{"formula": "Sc2HfIr2", "sg": "P-3m1, trigonal", "xc": "r²SCAN", "density of states within about 0.2 eV of the Fermi level [states/eV per atom]": 0.550}
{"formula": "Sn2GePb5", "sg": "Pm, monoclinic", "case": "+3% equibiaxial strain in (001)", "xc": "PBEsol+SOC", "density of states within about 0.2 eV of the Fermi level [states/eV per atom]": 0.186}
{"formula": "BaCu2As2", "sg": "P4/nmm, tetragonal", "case": "applied [001]–[100] shear of +3.6%", "xc": "HSE", "density of states within about 0.2 eV of the Fermi level [states/eV per atom]": 0.311, "energy relative to the unstrained cell [meV/atom]": 4.763, "shear stress [GPa]": 2.108}
{"formula": "Ti3NbAl4", "sg": "Pm", "xc": "r²SCAN+rVV10", "density of states within about 0.2 eV of the Fermi level [states/eV per atom]": 0.562}
{"formula": "bcc tantalum", "case": "+2% strain along [001], no Poisson relaxation", "xc": "GGA-PBEsol", "density of states within about 0.2 eV of the Fermi level [states/eV per atom]": 1.360, "mean Fermi velocity [10⁵ m/s]": 5.901, "Drude plasma energy (mean over directions) [eV]": 8.882, "Drude plasma energy (in the basal plane) [eV]": 8.959, "Drude plasma energy (along c) [eV]": 8.725, "resistivity times mean free path, ρλ (mean over directions) [10⁻¹⁶ Ω m²]": 4.229, "experimental value": "unstrained Ta (Im-3m): plasma energy 7.2 eV (295 K, Drude fit), plasma energy 6.2 eV"}
{"formula": "Heusler YCu2In", "xc": "r²SCAN", "density of states within about 0.2 eV of the Fermi level [states/eV per atom]": 0.325, "mean Fermi velocity [10⁵ m/s]": 7.146, "Drude plasma energy (mean over directions) [eV]": 5.022, "resistivity times mean free path, ρλ (mean over directions) [10⁻¹⁶ Ω m²]": 14.47}
{"formula": "Ca3La2", "sg": "R-3m, rhombohedral", "case": "P = 4 GPa", "xc": "GGA-PBEsol", "density of states within about 0.2 eV of the Fermi level [states/eV per atom]": 1.389}
{"formula": "BaMgGa2Al", "sg": "I-4m2, tetragonal", "xc": "GGA-PBEsol", "density of states within about 0.2 eV of the Fermi level [states/eV per atom]": 0.367, "shear modulus (Hill average) [GPa]": 37.29, "Young's modulus (Hill average) [GPa]": 89.70, "elastic constant C11 [GPa]": 88.73, "elastic constant C12 [GPa]": 31.17, "elastic constant C13 [GPa]": 33.20}